First-principles data

ordered W0.5Mo0.5Se2 in No. 51, atomically thin sheet, 4 monolayers / optB88-vdW / electron affinity 4.1 eV
beta-Si3N4 / BLYP+D3(BJ) / computed largest gap near EF 4.386 eV / computed HOMO-LUMO energy gap ΔEHL 4.386 eV [measured: Si3N4 (amorphous): band gap 5.0 eV (stoichiometric)]
tantalum molybdenum nitride TaMoN2, (10-10) thin film, thickness ≈ 8 Å / DFT (PBEsol) / DOS within ~0.2 eV of EF 0.463 states/eV per atom
Hg2PBr in R3m / PBE+D3 (remark: doubtful: it includes the strain energy of another functional's geometry) / formation energy -0.1 eV per atom
TiSn3S4Te2Se2 in C2/m / DFT (r2SCAN) / formation energy -0.6 eV per atom
lead tin sulfide Pb3Sn2S5 in No. 12, Sb_S center (site 1 of 3), 1/15 substitution / DFT (PBEsol) (remark: doubtful: the k-mesh, or the interpolation on it, may be too coarse) / substitution energy 1.5 eV
Bi2O2S in No. 139, Cl_O center, 1/10 substitution / LAK (remark: doubtful: it includes the strain energy of another functional's geometry) / substitution energy 3.0 eV
Hf4AgZnAl6 intermetallic in No. 12 / DFT (PBEsol) / mean nearest-neighbour (NN) distance of aluminum for a coordination number of 6 2.624 Å
In3P2Sb(11-20) surface in No. 156, 8.7 Å thin film / PET-OMat-S+D3(BJ) (machine-learned potential) / surface formation energy 0.6 J/m2
Fe4Co intermetallic in No. 139 / WC / magnetization M 2.3 μB/atom
ordered AlP0.2As0.6Sb0.2 in No. 160 / DFT (LDA) (remark: doubtful: the gap is so narrow that the bands may be inverted) / electron effective mass m* 0.33 m₀
cadmium chloride CdCl2 in No. 166 / HSE06@PBE / computed minimum direct band gap 4.914 eV [measured: band gap 6.4 eV (single crystal, near-normal-incidence reflectance)]
tantalum selenide TaSe2, Sb_Ta center in a sheet, with 14.3% antimony / DFT (PBEsol) / work function Φ 5.4 eV
ordered CuI0.25Br0.75 in No. 215 / GFN1-xTB (tight binding) / electron effective mass m* 0.28 m₀
B3As2N in Cmc21 / DFT (PBEsol) / longitudinal sound speed in the polycrystalline material 8.949 km/s / polycrystalline shear wave velocity 5.735 km/s / θD from elastic constants 855.9 K
β-CdH2O2, neutral v_Cd center, 30-atom supercell / rev-vdW-DF2 / total magnetization of the cell 2 μ_B / largest on-site spin moment 0.246 μ_B